First-principles data

HSE03 predicts that a 2D form of Bi3SbGa2Te9 (space group Cm) (1 layer thick) has a computed bandgap of 0.6 eV.

PBEsol gives a (10-10) slab of FeCo3 (space group P-3m1) (6.4 Å thin film) a computed bandgap of 0.0 eV.

HSE06 gives Ba5Nb4O15 (space group P-3m1) a computed bandgap of 4.3 eV. Measurements on it find a band gap of 3.59 eV (powder, UV-vis diffuse reflectance).

r2SCAN predicts that aluminum orthoniobate (space group P2/c) has a computed bandgap of 3.7 eV.

rMS-RPBEl gives MgSc3Ru2 (space group P4/mmm) a computed bandgap of 0.0 eV.

PBEsol gives a (10-10) slab of Zr3Co2PtAl3 (space group P-62m) (18.0 Å thin film) a computed bandgap of 0.0 eV.

HSE06 predicts that the (010) surface of Ca6S5 (space group C2/m) (6.0 Å film) has a computed bandgap of 1.3 eV.

HSEsol predicts that RbKCa2Sb2 (space group P4mm) has a computed bandgap of 2.0 eV.

PBEsol+DMFT gives a (001) slab of Mn2Zn5 (space group C2/c) (10.2 Å thin film) (remark: not the ground state) a computed bandgap of 0.0 eV.

HSEsol predicts that a (101) slab of W4Rh5Zn (space group P4/mmm) (8.2 Å thin film) has a computed bandgap of 0.0 eV.

M06-2X predicts that chalcopyrite magnesium silicon nitride has a computed bandgap of 7.5 eV. Experimentally, MgSiN2 (wurtzite-type superstructure, orthorhombic, Pna21) has a band gap of 5.6 eV (powder, X-ray absorption and emission spectroscopy).

PBEsol predicts that a (100) slab of SrIr2Ge2 (space group I4/mmm) (4.2 Å thin film) has a computed bandgap of 0.0 eV.

HSE06 predicts that a (001) slab of Sr3Cu2Ge3 (space group Cmcm) (7.9 Å thin film) has a computed bandgap of 0.0 eV.

LDA predicts that a (010) slab of SrZrPdTe3 (space group P21/m) (6.2 Å thin film) has a computed bandgap of 0.0 eV.

v2-sregTM predicts that the (100) surface of Ir4Pt5 (space group I4/mmm) (8.2 Å film) has a computed bandgap of 0.0 eV.

HSE06 predicts that a (010) slab of ordered WGe0.5Si1.5 (space group P21/m) (9.1 Å thin film) has a computed bandgap of 0.0 eV.

HSE12 predicts that the (100) surface of Eu2CN2Cl2 (space group C2/m) (9.4 Å film) has a computed bandgap of 2.5 eV.

PBEsol gives a (100) slab of InGa3Al2P6 (space group C2) (5.9 Å thin film) a computed bandgap of 0.5 eV.

HSE06 predicts that RhPd3As8 (space group R-3) has a computed bandgap of 0.0 eV.

HSE06+D3(BJ) gives InGa2S2Se (space group Cm) a computed bandgap of 2.1 eV.

PBEsol predicts that a (110) slab of Al2GeTe (space group I-42d) (14.8 Å thin film) has a computed bandgap of 0.4 eV.

PBEsol+DMFT gives a (100) slab of ZrMoO4 (space group Cmmm) (6.7 Å thin film) a computed bandgap of 0.0 eV.

evGW0@PBEsol predicts that ordered Cd0.5Zn0.5S (space group Pmc21) has a computed bandgap of 2.7 eV.

PBEsol predicts that the (11-20) surface of BaOsF6 (space group R-3) (3.7 Å film) (remark: doubtful: the gap is so narrow that the bands may be crossed or inverted) has a computed bandgap of 0.1 eV.

r2SCAN gives the (100) surface of RbLi2F3 (space group Immm) (9.6 Å film) a computed bandgap of 6.7 eV.

r²SCAN+rVV10 gives Ta3Nb2Fe (space group Cmmm) a computed bandgap of 0.0 eV.

LDA predicts that a (100) slab of Mo4Cr3 (space group I4/mmm) (4.5 Å thin film) has a computed bandgap of 0.0 eV.

HISS+SOC gives the (010) surface of MgHg2SeTe2 (space group Cm) (9.0 Å film) a computed bandgap of 2.0 eV.

PBEsol gives Ag3Hg2In3Te6Se2 (space group P1) a computed bandgap of 0.0 eV.

HISS predicts that ordered In0.25Ga0.75Se (space group Cm) has a computed bandgap of 2.0 eV.

HSE06 predicts that a (110) slab of GaAlNAs (space group P2221) (3.6 Å thin film) has a computed bandgap of 3.1 eV.

HSE06 gives a (010) slab of V3W3Cr2 (space group Immm) (4.3 Å thin film) a computed bandgap of 0.0 eV.